Simulation summary

NaLi2Cu2O4 (space group C2/m) | HSE06 | sizes of the largest moments within atomic spheres (Cu) 0.71 μB
UVCl6 (space group C2/m) | HSE06 | sizes of the largest moments within atomic spheres (V) 2.45 μB | sizes of the largest moments within atomic spheres (U) 1.90 μB
Cs5RbZnFeO5 (space group Cm) | HSE06 | sizes of the largest moments within atomic spheres (Fe) 3.29 μB | sizes of the largest moments within atomic spheres (O) 0.14 μB
NiAs-type NiTe (space group P63/mmc) | HSE06 | sizes of the largest moments within atomic spheres (Ni) 1.09 μB
Ni(UO2)2(PO4)2·12H2O (space group P-1) | HSE06 | sizes of the largest moments within atomic spheres (Ni) 1.75 μB
KP2TeO8 (space group P-3) | HSE06 | sizes of the largest moments within atomic spheres (Te) 0.15 μB
C12H8CuN10 (space group P2_1/c) | HSE06 | sizes of the largest moments within atomic spheres (Cu) 0.76 μB
SrGeRuO5 (space group C2/c) | HSE06 | sizes of the largest moments within atomic spheres (Ru) 0.97 μB
Ba4Sc3O10 (space group I4/mmm) | HSE06 | sizes of the largest moments within atomic spheres (O) 0.36 μB
BiNiO(AsO4) (space group P-1) | HSE06 | sizes of the largest moments within atomic spheres (Ni) 1.73 μB
BaV10O15 (space group Cmce) | HSE06 | sizes of the largest moments within atomic spheres (V) 1.78 μB
Sr5Ru2N7 (space group P-1) | HSE06 | sizes of the largest moments within atomic spheres (Ru) 0.75 μB | sizes of the largest moments within atomic spheres (N) 0.13 μB
HgNpO2(TeO3)2 (space group C2/m) | HSE06 | sizes of the largest moments within atomic spheres (Np) 0.81 μB
Mn5Si4O14 (space group P-1) | HSE06 | sizes of the largest moments within atomic spheres (Mn) 4.23 μB
orthorhombic perovskite CaIrO3 | HSE06 | sizes of the largest moments within atomic spheres (Ir) 0.49 μB | sizes of the largest moments within atomic spheres (O) 0.12 μB
AgVI3 (space group R-3) | HSE06 | sizes of the largest moments within atomic spheres (V) 2.71 μB
TiBr3 (space group P-1) | HSE06 | sizes of the largest moments within atomic spheres (Ti) 0.87 μB
CuMg30MnO32 (space group P4/mmm) | HSE06 | sizes of the largest moments within atomic spheres (Mn) 4.21 μB | sizes of the largest moments within atomic spheres (Cu) 0.76 μB
β-MnTe2O5 | HSE06 | sizes of the largest moments within atomic spheres (Mn) 4.26 μB
Ba4La4Cu4O9(BO3)3 (space group Pmm2) | HSE06 | sizes of the largest moments within atomic spheres (Cu) 0.53 μB
Li3FeO4 (space group P2/c) | HSE06 | sizes of the largest moments within atomic spheres (Fe) 2.57 μB
Rb2LiCrCl6 (space group P-3m1) | HSE06 | sizes of the largest moments within atomic spheres (Cr) 2.76 μB
VMoO5 (space group Cm) | HSE06 | sizes of the largest moments within atomic spheres (V) 0.38 μB | sizes of the largest moments within atomic spheres (Mo) 0.27 μB | sizes of the largest moments within atomic spheres (O) 0.14 μB; vs lab value: VMoO5 (P4/n): ordered moment 0.41 μB (for V, 2 K, neutron powder diffraction)
SrIrCl6 (space group C2/m) | HSE06 | sizes of the largest moments within atomic spheres (Ir) 0.56 μB